Q: What does r²SCAN give for rhombohedral LaGdO₂ in No. 166?
A: The rigidity modulus is 79 GPa and the E-modulus is 196 GPa.

Task: estimate the r2SCAN+rVV10 result for trigonal BiCuP₂Se₆ in No. 163.
Answer: magnetic moment 0.00 μB per atom

Task: estimate the the bands' velocities (r2SCAN, with PBEsol's spin-orbit correction) result for cubic HfIr₂Zn in No. 225.
Answer: Drude plasma frequency from r2SCAN, SOC-corrected where applicable 2.33 eV

Q: What does r²SCAN give for orthorhombic Pd₃Au₂H(0 5 1) in No. 44?
A: The surface formation energy is 1.18 J m⁻².

Q: What does r²SCAN give for orthorhombic gallium orthovanadate in No. 63 (temperature: 300)?
A: The c-axis lattice thermal conductivity at room temperature from the Boltzmann transport equation with r2SCAN is 11.08 W/m-K.

Q: What does r²SCAN give for triclinic Pt₃S₂ in No. 1 (spin-paired calculation)?
A: The cell volume per atom is 17.1 Å³ per atom.

Q: What does G₀W₀@r2SCAN, with spin-orbit coupling where it matters, averaged at 300 K, over all directions give for orthorhombic Sc₂TiO₅ in No. 36?
A: The mean G₀W₀ electron effective mass is 3.37 m0.

Q: What does Boltzmann equation in the hybrid HSE06 give for BaAg2GeS4 in I-42m?
A: The phonon ⟨Γ/ω⟩ at room temperature (HSE06, BTE) is 8.22 %.

Task: estimate the r2SCAN+rVV10 result for the (201) surface of Na2In2GeS6 in Cc (remark: perhaps lowered by a distortion).
Answer: surface formation energy 0.51 J m⁻²

Q: What does Meep, on r2SCAN give for hexagonal Sc₂SbTe in No. 194 (gap: HSE06)?
A: The mask ΔBF between two pitches is 7.0 nm and the dense-line contrast of the mask is 95.3 %.

Task: estimate the r²SCAN result for monoclinic Ni₃Pt₂B₂ in No. 12.
Answer: ratio of the second-largest to the largest principal plasma energy 0.86, solar absorptance αs (flat surface) 37 %, visible light transmittance of a film 10 nm thick 26 %, plasmonic FOM (−Re ε/Im ε) at 633 nm 0.31, reflectance at 633 nm 61 % and reflectivity difference ΔR between polarisations at λ = 633 nm 9 points

Q: What does HSE06 give for LuAl3C3 in Pbca?
A: The calculated minimum vertical gap between the valence and conduction bands is 0.73 eV.

Task: estimate the r²SCAN result for Nb3Mo3Ge2 in R32.
Answer: crystal density 9.27 g/cm^3, energy above the lowest-energy combination of other phases 22 meV/atom, crystal binding energy relative to isolated atoms 5.82 eV atom⁻¹ and electronic density of states at the Fermi level N(EF) 0.35 per eV per atom

Q: What does r2SCAN+U give for orthorhombic ScWO₄ in No. 65?
A: The rigidity modulus is 102 GPa and the E-modulus is 264 GPa.

In experiments on BaCN2 (orthorhombic, Pn21a or Pnma), the density is 3.11 g/cm³ (single crystal, X-ray density, X-ray diffraction).
Task: estimate the r²SCAN result for rhombohedral barium carbodiimide.
Answer: crystal density 3.67 g/cm^3, energy above the lowest-energy combination of other phases 52 meV/atom and crystal binding energy relative to isolated atoms 5.69 eV atom⁻¹

Q: What does r²SCAN give for Mn3Ni5 in Cmmm?
A: The smallest principal plasma frequency is 3.29 eV, the ħω_p (largest principal component) is 3.79 eV, the ωp (E ∥ a) is 3.29 eV, the ωp,b is 3.74 eV, the ωp,c is 3.79 eV and the root mean square Fermi velocity is 3.03 10⁵ m/s.

Task: estimate the r²SCAN result for the (021) surface of Sc2Ni4Ga3 in Cmce (no spin).
Answer: surface formation energy 1.66 J m⁻²

Task: estimate the r²SCAN result for Ti5GeSi2 in I4/mcm.
Answer: crystal density 4.91 g/cm^3, energy above the lowest-energy combination of other phases 31 meV/atom, crystal binding energy relative to isolated atoms 5.33 eV atom⁻¹ and electronic density of states at the Fermi level N(EF) 0.67 per eV per atom

Task: estimate the r2SCAN+U result for Mg30FeGeO32 in P4/mmm.
Answer: crystal density 3.75 g/cm^3 and energy above the lowest-energy combination of other phases 55 meV/atom

Task: estimate the r2SCAN with the gap of HSE06, with independent particles result for rhombohedral Ga₃AlO₆ in No. 148.
Answer: k (film, λ = 193 nm) 0.18 and thin-film refractive index (n) at λ = 193 nm 2.18

Task: estimate the HSE06, on the structure from r2SCAN+U result for monoclinic Ni₂Co(PO₄)₂ in No. 4.
Answer: clamped-ion dielectric permittivity ε(∞) 3.13

Task: estimate the AMSET without the carriers' screening of phonons (r2SCAN's bands fitted to HSE06's, with spin-orbit coupling) result for orthorhombic barium digermanate in No. 64.
Answer: μn at 900 K from AMSET 10 cm² V⁻¹ s⁻¹, maximum n-type power factor at 900 K (AMSET) 2.2 μW/(cm K²), thermoelectric power from AMSET for 10¹⁹ electrons/cm³ at 900 K -290 μV/K, peak dimensionless figure of merit for electron carriers at 900 K with an assumed phonon thermal conductivity κph 0.17, second-best-axis μn at 900 K computed with AMSET 11 cm² V⁻¹ s⁻¹ and polar optical phonon scattering rate of electrons in the pure crystal at 900 K 490.1 per ps

Q: What does r²SCAN give for tetragonal GTOS in No. 139?
A: The maximum magnetic moment on an individual atom is 6.91 μB, the magnetic polarization J is 0.00 T and the ferromagnetic stabilization energy relative to the lowest competing magnetic order is -2 meV per magnetic atom.

Q: What does r2SCAN+rVV10 give for the (101) surface of Cu2ZnGeTe4 in I-4?
A: The surface formation energy is 0.55 J m⁻².

Task: estimate the r²SCAN result for orthorhombic Ti₃SiO(0 1 0) in No. 63.
Answer: electron work function 3.76 eV

When ZnGeP2 (I-42d) is measured, the volume is 20.05 Å³/atom (diffraction).
Q: What does HSE06 give for chalcopyrite-type zinc germanium diphosphide?
A: The cell volume per atom is 20.1 Å³ per atom.

Task: estimate the r²SCAN result for orthorhombic Tb₂Co₂In in No. 65.
Answer: enthalpy of formation -0.35 eV atom⁻¹

Q: What does r²SCAN give for Zr2Se3 in C2/m (wavelength: 633, thickness: 10)?
A: The minimum plasma frequency over polarization directions is 2.97 eV, the ratio of the second-largest to the largest principal plasma energy is 0.98, the reflectance at 633 nm is 29 %, the plasmonic FOM (−Re ε/Im ε) at 633 nm is 0.00, the perceptual lightness L* is 55 and the CIELAB a* is 8.

Q: What does Eliashberg theory (on r2SCAN's linear response, with PBEsol's spin-orbit correction) give for orthorhombic Ti₃SnN in No. 63 (spin-orbit: if heavy)?
A: The isotropic Eliashberg Tc (r2SCAN, SOC-corrected where applicable) is 0.2 K, the anisotropic Migdal–Eliashberg critical temperature Tc (r²SCAN, SOC-corrected where applicable) is 0.3 K, the λe-ph is 0.38, the ω_log is 21.9 meV, the linear specific heat coefficient γel (r2SCAN, incl. any SOC correction) is 10.52 mJ/(mol K²) and the r2SCAN London penetration depth λL in the clean limit, including any SOC correction is 80 nm.

Q: What does r²SCAN give for trigonal Ti₂SnO₆ in No. 162?
A: The rigidity modulus is 119 GPa and the E-modulus is 303 GPa.

Q: What does r²SCAN give for tetragonal Ag₂HgGeS₄(0 0 1) in No. 121?
A: The surface formation energy is 0.30 J m⁻².

Q: What does r2SCAN+rVV10 give for cubic HgCd₃Te₄ in No. 215?
A: The κL along the highest-κ direction at room temperature (r2SCAN, BTE) is 1.24 W/m-K.